Compound  Symmetry  Case  Theory  Volume [Å³ per atom]  lab value
SnSiO4  P21  -  PBEsol  18.0  -
ScB7N8  Imm2  -  PBE+D3(BJ)  9.6  -
wurtzite MgO  -  -  r2SCAN  11.7  MgO (Fm-3m): volume 9.34 Å³/atom (diffraction)
body-centered tetragonal ZnO  -  -0.75% uniaxial strain along [100]  PBEsol  12.4  unstrained ZnO (P63mc): volume 11.90 Å³/atom (293 K, diffraction)
L10 MnGa  P4/mmm  -  PBE  13.4  -
rock salt PbTe  Fm-3m  -1% biaxial strain in the (001) plane  LDA  31.5  unstrained PbTe (Fm-3m): volume 33.90 Å³/atom (diffraction)
Ba4Zr3SnO12  P4/mmm  -  MACE-MPA-0 (machine-learned potential)  15.3  -
Sr2ScNbO6  Amm2  +3% biaxial strain in the (010) plane  WC  13.8  -
defect chalcopyrite CdGa2Se4  -  -  LDA  24.6  volume 25.28 Å³/atom (diffraction)
PbHgSSe  Pmm2  at 4.5 GPa  PBE+D3  23.5  -
Ti2Sn3S10  C2/m  +2.25% uniaxial strain along [010]  PET-MAD-S 1.6+D3(BJ) (machine-learned potential)  21.8  -
paraelectric LiNbO3  R-3c  -  PBEsol  10.6  volume 10.29 Å³/atom (diffraction)
WNbIrPt  Pmm2  -  PBE  15.8  -
NaO3  I4/mcm  -  SevenNet-l3i5 (machine-learned potential)  12.8  NaO3 (Imm2): volume 13.33 Å³/atom (diffraction)
Pt3SSe5  P3m1  +1% biaxial strain in the (0001) plane  PBE+D3(BJ)  19.4  -
FeCoPtNi  Pmmm  +2.4% biaxial strain in the (010) plane  EAM (force field)  11.8  -